Calculations on CaRhZn2 (R3m) with PET-MAD-S 1.6 (machine-learned potential) (remark: without LO-TO splitting) yield a highest zone-center phonon of 236 cm-1.
With DFT (PBEsol), we obtain for Ga2AlAs3 (I-4m2) (+2% biaxial strain parallel to (001)) (remark: without LO-TO splitting) a highest zone-center phonon of 360 cm-1.
With DFT (PBEsol), we obtain for CsHI2 (I4/mcm) (remark: without LO-TO splitting) a highest zone-center phonon of 903 cm-1.
Calculations on Sc3HfZr2Ni6 (C2/m) (-1% biaxial strain parallel to (001)) with DFT (PBEsol) (remark: without LO-TO splitting) yield a highest zone-center phonon of 252 cm-1.
Calculations on AgGaTe2O8 (C2/m) (using the AgInTe2O8 cell parameters) with MACE-MPA-0 (machine-learned potential) (remark: without LO-TO splitting) yield a highest zone-center phonon of 750 cm-1.
Calculations on K2BaSrSb2 (P-4m2) with DFT (PBEsol) (remark: without LO-TO splitting) yield a highest zone-center phonon of 138 cm-1.
With hybrid DFT (HSE06), we obtain for MgCu2SiS2Se2 (Fmm2) (remark: without LO-TO splitting) a highest zone-center phonon of 482 cm-1.
Calculations on ordered Ba0.75Ca0.25Se (P4/mmm) with PET-OMat-S (machine-learned potential) (remark: without LO-TO splitting) yield a highest zone-center phonon of 182 cm-1.
Calculations on HfZrV2Ge2 (I4mm) with hybrid DFT (HSE06) (remark: without LO-TO splitting) yield a highest zone-center phonon of 297 cm-1.
Calculations on NbMoN (P4/nmm) (+2% biaxial strain in the (001) plane, other dimensions held) with DFT (r2SCAN) (remark: without LO-TO splitting) yield a highest zone-center phonon of 568 cm-1.
Calculations on Pb2FeO2F2 (I4/mmm) with HSE03 (remark: without LO-TO splitting) yield a highest zone-center phonon of 447 cm-1.
With DFT (PBEsol), we obtain for CuAu-ordered CuInS2 (P-4m2) (+3% biaxial strain in the (100) plane) (remark: without LO-TO splitting) a highest zone-center phonon of 290 cm-1. As measured, unstrained CuInS2 (I-42d) has a highest zone-centre phonon of 328 cm⁻¹ (infrared spectroscopy).
Calculations on NaTl3Br4 (Cmmm) (+3% uniaxial strain along [010]) with DFT (PBEsol) (remark: without LO-TO splitting) yield a highest zone-center phonon of 118 cm-1.
With DFT (r2SCAN), we obtain for Mg2CdZn3O6 (P3m1) (+0.8% biaxial strain parallel to (10-10)) (remark: without LO-TO splitting) a highest zone-center phonon of 627 cm-1.
Calculations on CdZn7Se2Te6 (Pmm2) (+1.6% biaxial (010) strain at constant perpendicular cell length) with DFT (r2SCAN) (remark: without LO-TO splitting) yield a highest zone-center phonon of 199 cm-1.
Calculations on BeHg4Se5 (I-4) (+1% biaxial strain parallel to (001)) with PET-OMAD-S (machine-learned potential) (remark: without LO-TO splitting) yield a highest zone-center phonon of 441 cm-1.
Calculations on Mo3N (P6322) (on the lattice of Ti3N) with MACE-MPA-0 (machine-learned potential) (remark: without LO-TO splitting) yield a highest zone-center phonon of 444 cm-1.
With r²SCAN+rVV10, we obtain for TiPt2Se4Te2 (P-3m1) (remark: without LO-TO splitting) a highest zone-center phonon of 276 cm-1.
With DFT (PBEsol), we obtain for Fr2CuBr5 (P4/mmm) (remark: without LO-TO splitting) a highest zone-center phonon of 228 cm-1.
With DFT (PBEsol), we obtain for RbKCaSnO4 (P2/m) (-1.5% biaxial strain parallel to (001)) (remark: without LO-TO splitting) a highest zone-center phonon of 522 cm-1.
Calculations on Al3B3As4Sb2 (P3m1) (-0.75% biaxial strain parallel to (0001)) with DFT (r2SCAN) (remark: without LO-TO splitting) yield a highest zone-center phonon of 618 cm-1.
Calculations on 10H-SiC (P3m1) (+1% biaxial (10-10) strain at constant perpendicular cell length) with DFT (PBEsol) (remark: without LO-TO splitting) yield a highest zone-center phonon of 919 cm-1. As measured, unstrained SiC (3C (zinc blende), F-43m) has a highest zone-centre phonon of 797.5 cm⁻¹ (292 K, FTIR reflectance).
With hybrid DFT (HSE06), we obtain for Al3BP3Sb (Amm2) (remark: without LO-TO splitting) a highest zone-center phonon of 612 cm-1.
Calculations on B2NP (P-4m2) with GFN1-xTB (tight binding) (remark: without LO-TO splitting) yield a highest zone-center phonon of 909 cm-1.
Calculations on Ti2MoAlN2 (Imm2) (at 4 GPa) with DFT (PBEsol) (remark: without LO-TO splitting) yield a highest zone-center phonon of 690 cm-1.
With DFT (PBEsol), we obtain for Cd2Zn3Se3Te2 (R3m) (+1% biaxial strain in the (11-20) plane) (remark: without LO-TO splitting) a highest zone-center phonon of 223 cm-1.
With DFT (PBEsol), we obtain for thortveitite (Sc2Si2O7) (+2.4% biaxial strain parallel to (001)) (remark: without LO-TO splitting) a highest zone-center phonon of 1099 cm-1.
With DFT (PBEsol), we obtain for CuGeAsSe (R3m) (remark: without LO-TO splitting) a highest zone-center phonon of 279 cm-1.
Calculations on K3SbS3 (R3m) with DFT (r2SCAN) (remark: without LO-TO splitting) yield a highest zone-center phonon of 341 cm-1.
With DFT (PBEsol), we obtain for ZrNbMoN3 (P6_322) (remark: without LO-TO splitting) a highest zone-center phonon of 581 cm-1.
With PET-OMat-S (machine-learned potential), we obtain for MgCdHg4Te6 (P3m1) (+1% biaxial strain parallel to (0001)) (remark: without LO-TO splitting) a highest zone-center phonon of 243 cm-1.
Calculations on NbRu5 (P-62m) with PET-OMAD-S (machine-learned potential) (remark: without LO-TO splitting) yield a highest zone-center phonon of 228 cm-1.